compound  space group  system  theory  remark  result  experimental value
Cu2Sb  P4/nmm  Sn substituting for Sb, 12.5% Sn  r2SCAN  -  DOS within ~0.4 eV of E_F 0.280 states/eV per atom  -
ordered HfS1.5Se0.5  P3m1  neutral missing Se atom (v_Se), calculated in a cell of 24 atoms  PBE  doubtful  DOS within ~0.4 eV of E_F 0.273 states/eV per atom  -
TiMoS4  P-6m2  substitutional Al impurity at the Ti site (Al_Ti), 1 out of 4  rev-vdW-DF2  -  DOS within ~0.4 eV of E_F 0.221 states/eV per atom  -
MgRuSn4  I4/mcm  -  r2SCAN  doubtful  DOS within ~0.4 eV of E_F 0.176 states/eV per atom  -
ordered W0.5Mo0.5Ge0.25Si1.75  Pm  neutral Ge on the Mo site (Ge_Mo) (site 2 of 2), calculated in a cell of 24 atoms  PBEsol  -  DOS within ~0.4 eV of E_F 0.302 states/eV per atom  -
LiAlPI  R3m  substitutional Hg impurity at the Li site (Hg_Li), 1 out of 7  LDA  -  DOS within ~0.4 eV of E_F 0.218 states/eV per atom  -
MoCrC2  P63/mmc  neutral Mo on the Cr site (Mo_Cr), calculated in a cell of 32 atoms  PBE  -  DOS within ~0.4 eV of E_F 0.372 states/eV per atom  -
ordered TiSi0.875Ge0.125  P2/m  -  r2SCAN+D3(BJ)  -  DOS within ~0.4 eV of E_F 0.537 states/eV per atom  -
Sn2Si3  C2/m  P substituting for Sn (next to 1 Si and 3 Sn), 1 in 12  r2SCAN  -  DOS within ~0.4 eV of E_F 0.152 states/eV per atom  -
IrCuAl4  I422  neutral O interstitial defect (O_i), calculated in a cell of 24 atoms  LDA  -  DOS within ~0.4 eV of E_F 0.359 states/eV per atom  -
PbSi5Ge6  P3m1  substitutional Bi impurity at the Si site (Bi_Si) (site 3 of 5), 6.67% Bi doping  r2SCAN  -  DOS within ~0.4 eV of E_F 0.144 states/eV per atom  -
manganese ditelluride  Pa-3  -  PBE  -  DOS within ~0.4 eV of E_F 0.764 states/eV per atom; spin polarization around the Fermi energy -72.92 %; maximum local spin moment 1.204 μ_B  ordered moment 4.28 μB (for Mn, at 4 K)
Hf5CN4  R-3m  -  PBEsol  -  DOS within ~0.4 eV of E_F 0.261 states/eV per atom  -
Pt3SSe3Te2  P3m1  neutral missing Pt atom (v_Pt) (next to 6 Se), calculated in a cell of 36 atoms  PBE  -  DOS within ~0.4 eV of E_F 0.376 states/eV per atom  -
Mg3Zr3Tl2  Amm2  -  LAK  -  DOS within ~0.4 eV of E_F 0.643 states/eV per atom  -
ordered TaW0.5Mo0.5C2  C2  substitutional P impurity at the C site (P_C) (next to 2 Mo, 3 Ta and 1 W), 1 out of 12  r2SCAN  -  DOS within ~0.4 eV of E_F 0.470 states/eV per atom  -
ZnSiS3  -  two-dimensional (2D) nanosheet  LDA  -  DOS within ~0.4 eV of E_F 0.226 states/eV per atom  -
CuAl3  C2/m  substitutional Ge impurity at the Al site (Ge_Al) (next to 9 Al and 3 Cu), 1 out of 27  SCAN  -  DOS within ~0.4 eV of E_F 0.347 states/eV per atom  -
Co3NiSi8  I4/mmm  neutral missing Co atom (v_Co) (site 1 of 2), calculated in a cell of 24 atoms  PBE  -  DOS within ~0.4 eV of E_F 0.278 states/eV per atom  -
ordered Ga0.25Al0.75  Cmmm  substitutional Hg impurity at the Al site (Hg_Al) (next to 8 Al and 4 Ga), 1 out of 24  PBEsol  -  DOS within ~0.4 eV of E_F 0.395 states/eV per atom  -
zinc blende Sn0.5Ge0.5  -  neutral missing Sn atom (v_Sn), calculated in a cell of 32 atoms  LAK  -  DOS within ~0.4 eV of E_F 0.292 states/eV per atom  -
Ta2NbN3  P3  substitutional W impurity at the Nb site (W_Nb) (3-fold site), 1 out of 6  PBEsol  -  DOS within ~0.4 eV of E_F 0.156 states/eV per atom  -
Ti3CN2  P-3m1  substitutional P impurity at the N site (P_N), 25% P doping  r2SCAN  -  DOS within ~0.4 eV of E_F 0.384 states/eV per atom  -
Au3CuBi2In2Sn  P3m1  -  PBE+D3(BJ)  -  DOS within ~0.4 eV of E_F 0.380 states/eV per atom  -
CaF2-type nickel disilicide  -  neutral Si on the Ni site (Si_Ni), calculated in a cell of 24 atoms  AM05  -  DOS within ~0.4 eV of E_F 0.283 states/eV per atom  -
ZrMoS4  P-6m2  -  r2SCAN+rVV10  -  DOS within ~0.4 eV of E_F 0.155 states/eV per atom  -
Si3C  P-4m2  -  r2SCAN  -  DOS within ~0.4 eV of E_F 0.091 states/eV per atom  -
fcc nickel  -  neutral C interstitial defect (C_i), calculated in a cell of 27 atoms  LDA  -  DOS within ~0.4 eV of E_F 1.442 states/eV per atom; spin polarization around the Fermi energy -54.75 %; net spin magnetisation per cell 12.8 μ_B; maximum local spin moment 0.614 μ_B  -
Ge4SiC  P3m1  neutral Si-on-Ge antisite (site 3 of 4), 24-atom cell  r2SCAN+rVV10  -  DOS within ~0.4 eV of E_F 0.091 states/eV per atom  -
double perovskite Ba2LiOsO6  -  -  PBEsol  doubtful  DOS within ~0.4 eV of E_F 0.396 states/eV per atom; spin polarization around the Fermi energy 10.71 %  -
HfWO5  Pm  substitutional N impurity at the O site (N_O) (site 5 of 5), 1 out of 20  r2SCAN  doubtful  DOS within ~0.4 eV of E_F 0.167 states/eV per atom  -
ordered Hf0.5Ti0.5TaO4  I4/mmm  -  r2SCAN  doubtful  DOS within ~0.4 eV of E_F 0.479 states/eV per atom; spin polarization around the Fermi energy 28.30 %  -